Simulation summary

DFT-LDA run on MnCu2 (space group Pnma) finished: magnetic moment = 0.00 Bohr magnetons per atom
HSE06 hybrid DFT run on ordered Zn0.5Cd0.5SnO2 (space group Amm2, No. 38) finished: computed lowest direct bandgap = 1.582 eV
SCAN run on Si5GeSb8 (space group Pm), +3% uniaxial strain along [100] (remark: doubtful) finished: electronic density of states near the Fermi level (within about 0.4 eV) = 0.306 states/eV per atom
PBE0 run on GeSc2Te4 (space group Fmmm) (remark: doubtful: it includes the strain energy of another functional's geometry) finished: configurational energy (I-4m2 ordering taken as zero) = 37.44 meV/atom
PET-MAD-S 1.6 (machine-learned potential) run on ZnS (space group R3m), +1.5% shear strain between [11-20] and [0001] finished: strain-induced change in total energy = 0.388 meV/atom, shearing stress = 0.428 GPa
PET-OMat-S (machine-learned potential) run on Mn3Pd (space group P-6m2, No. 187) finished: atomic volume = 12.3 A^3/atom
PBE+U run on EuFe2Al10 (space group Cmcm, No. 63) finished: a = 8.981 Å, lattice parameter b = 10.21 Å, lattice parameter c = 9.060 Å
DFT-LDA run on TlGa2P3 (space group I-4m2, No. 119), at the lattice parameters of TlIn2P3 finished: computed band-gap energy = 0.00 eV
revPBE run on Nb2MoReSeS7, sheet, +1.5% biaxial strain in its plane (remark: doubtful) finished: E_vac − EF = 5.33 eV
r2SCAN meta-GGA run on scheelite thorium germanate, biaxially strained by +0.75% in the (001) plane finished: static k value = 19.0
r2SCAN meta-GGA run on Zr6MnTe2 (space group P-62m, No. 189) finished: electronic density of states near the Fermi level (within about 0.2 eV) = 0.586 states/eV per atom, spin polarisation in the vicinity of the Fermi level = -7.57 %, maximum local spin moment = 2.515 Bohr magnetons
DFT-LDA run on ordered Ge0.75Si0.25 (space group P-4m2, No. 115) finished: Debye temperature ΘD from the average sound velocity = 402.9 K
rigid-ion Morse (force field) run on argutite (germanium oxide), under uniaxial strain of +2% in the [001] direction finished: lowest optical phonon frequency at Γ (imaginary shown as negative) = 203.1 1/cm
DFT (PBEsol) run on Mg2MoN2F (space group P-6m2, No. 187) finished: enthalpy of formation = -1.25 eV/atom
PET-OMat-S (machine-learned potential) run on Cu4In3Sn (space group Pmm2, No. 25) finished: incompressibility = 68 GPa
PW91 run on B2 TiPd (space group Pm-3m, No. 221) finished: atomic volume = 16.0 A^3/atom; vs measured: volume 16.08 Å³/atom (diffraction)
HSE06@PBE run on YGaN2 (space group I4_1/amd, No. 141) finished: computed lowest direct bandgap = 2.813 eV
DFT (PBE) run on SnGe2O6 (space group C222) finished: atomic volume = 18.8 A^3/atom
PET-OMat-S (machine-learned potential) run on ZrTaCoSi2 (space group I-4m2, No. 119) finished: atomic volume = 15.8 A^3/atom
PBE+D2 run on ordered GeS1.75Se0.25 (space group P3m1, No. 156), biaxially strained by +1% in the (0001) plane (remark: doubtful: so small a gap may close between the k-points) finished: computed band-gap energy = 0.02 eV
DFT (PBEsol) run on RuMnO4 (space group Pmmm, No. 47), biaxially strained by -2% in the (001) plane finished: magnetic moment = 0.01 Bohr magnetons per atom
r2SCAN meta-GGA run on Mg4HfSiO8 (space group C2/m, No. 12), at a pressure of 12 GPa finished: atomic volume = 9.9 A^3/atom
PBE+D3(BJ) run on ordered SnSSe0.5Te0.5 (space group P3m1, No. 156), biaxially strained by +1% in the (0001) plane finished: atomic volume = 25.5 A^3/atom
SevenNet-l3i5 (machine-learned potential) run on ordered Mg0.5Zn0.5Se (space group P3m1, No. 156), under uniaxial strain of +0.75% in the [0001] direction finished: strain-induced change in total energy = 0.310 meV/atom, applied uniaxial stress (σ > 0 for tension) = 0.524 GPa